At the vdW-DF2 level, Ba₂Cu₂BiAs [P3̄m1, No. 164] (2/2 superlattice) shows a theoretical energy band gap of 0.00 eV.
At the HSE level, CaMgPN₃ [Cm, No. 8] (1/1 superlattice) shows a theoretical energy band gap of 4.08 eV.
At the rev-vdW-DF2 level, TaTe₂ [P6̄m2, No. 187] shows a theoretical energy band gap of 0.00 eV. As measured, TaTe2 (C2/m) has a band gap of 0 eV (metallic, no gap).
According to HSE, Ba₄ZnCd [P4/mmm, No. 123] (1/1 superlattice) has a theoretical energy band gap of 0.00 eV.